compound & symmetry & system & functional & remark & result & experiment \\
\hline
Pb$_{2}$TeBrCl & C2/m & - & rVV10 & - & mean atomic volume 34 A^3/atom & - \\
CuBC$_{4}$N$_{4}$ & P-43m & ε$_{biax}$ = -2.4% in the (111) plane & GGA-PBEsol & - & ε(0) 3 & - \\
PtCs$_{2}$H$_{6}$ & Fm-3m & - & DFT-LDA & - & calculated minimum direct band gap 3.506 eV & - \\
InAg$_{2}$NaCl$_{6}$ & R3 & - & MACE-MPA-0 (machine-learned potential) & without LO-TO splitting & highest-frequency Γ mode without LO–TO splitting 262 cm-1 & - \\
Al$_{2}$CdO$_{4}$ & Pnma & - & HSE06 hybrid DFT & - & calculated VBM–CBM gap 4.4 eV & - \\
NaKTe & P-62m & - & PBE0-1/3+SOC & - & mean atomic volume 34 A^3/atom & NaKTe (Pnma): volume 33.78 Å³/atom (diffraction) \\
Al$_{2}$BP$_{3}$ & P3m1 & - & WC & - & mean atomic volume 17 A^3/atom & - \\
AgSbSn & I4mm & - & r2SCAN meta-GGA & - & mass per unit volume 7.979 g/cm3; ⟨d$_{NN}$⟩ 3.052 Å; a 3.270 Å; c lattice constant 13.56 Å; avg. NN distance at the Sb site (12 neighbors) 3.317 Å & - \\
RbCs$_{2}$PF$_{6}$ & Fm-3m & - & DFT-LDA & - & bulk modulus B 55 GPa & - \\
AlFeBiLaO$_{6}$ & R3 & - & MACE-MPA-0 (machine-learned potential) & not the ground state; without LO-TO splitting & highest-frequency Γ mode without LO–TO splitting 589 cm-1 & - \\
AuCN & P6mm & - & optB86b-vdW & - & ΔE$_{f}$ 0.4 eV/atom & - \\
BAl3PSb3 & R3m & - & OFR2 & - & mean atomic volume 25 A^3/atom & - \\
NaLaOSe & P4/nmm & - & SevenNet-l3i5 (machine-learned potential) & - & arithmetic mean of the Voigt and Reuss shear moduli 28.77 GPa; E$_{Hill}$ 74.22 GPa; C11 111.3 GPa; C12 39.85 GPa; C13 33.94 GPa; C33 93.92 GPa & - \\
bilayer nickelate Ni$_{2}$La$_{3}$O$_{6}$ & - & - & GGA-PBEsol & - & a 3.897 Å; c lattice constant 19.36 Å; mass per unit volume 7.116 g/cm3; ⟨d$_{NN}$⟩ 2.145 Å & a = 3.969, c = 19.315 Å (298 K, diffraction) \\
Na2In3BrCl4 & C2/m & - & GGA-PBEsol & - & speed of sound (longitudinal, polycrystalline) 2.680 km s⁻¹; polycrystalline shear wave velocity 1.283 km s⁻¹; Debye temperature (elastic) 142.2 K & - \\
Ba4P2ClBr & P2/m & - & GAM & doubtful & electron effective mass m* 0.54 m0 & - \\
RhAlBr6 & C2 & - & mBEEF & doubtful: it includes the strain energy of another functional's geometry & ΔE$_{f}$ -1.0 eV/atom & - \\
ordered Sr$_{0.5}$Ca$_{0.5}$Cl$_{2}$ & Cmmm & - & DFT-LDA & - & calculated minimum direct band gap 5.121 eV & - \\
AlB & R3m & - & r²SCAN+SOC & - & mean density of states in a window of roughly ±0.2 eV centred on E$_{F}$ 0.175 states/eV per atom; Fermi velocity averaged over the Fermi surface 12.58 10⁵ m/s & - \\
CdSnSeTe & P4mm & - & r2SCAN meta-GGA & - & mean density of states in a window of roughly ±0.2 eV centred on E$_{F}$ 0.160 states/eV per atom; Fermi velocity averaged over the Fermi surface 6.648 10⁵ m/s & - \\
WFr$_{2}$OCl$_{5}$ & I4mm & ε$_{biax}$ = +2% in the (001) plane & HSE06 hybrid DFT & doubtful: the average over energy may be far from the value at the Fermi level itself, and can even change the other way & mean density of states in a window of roughly ±0.2 eV centred on E$_{F}$ 0.537 states/eV per atom & - \\
Ta2AuSi & P4/mmm & - & GGA-PBEsol & - & mean density of states in a window of roughly ±0.2 eV centred on E$_{F}$ 0.526 states/eV per atom; Fermi velocity averaged over the Fermi surface 4.442 10⁵ m/s; ħω_p (directional average) 4.564 eV; ω$_{p}$ (basal plane) 4.870 eV; (ρλ)_avg over directions 12.87 10⁻¹⁶ Ω m²; ab-plane ρ × λ 11.49 10⁻¹⁶ Ω m² & - \\
Cd4BeTe5 & R3m & +2% uniaxial strain along [0001], other dimensions held & GGA-PBEsol & - & elastic strain energy 3.131 meV per atom; σ$_{uniaxial}$ (tensile > 0) 1.566 GPa & - \\
Ba2NiAuAs2 & P-6m2 & - & sX-LDA & - & calculated VBM–CBM gap 0.0 eV & - \\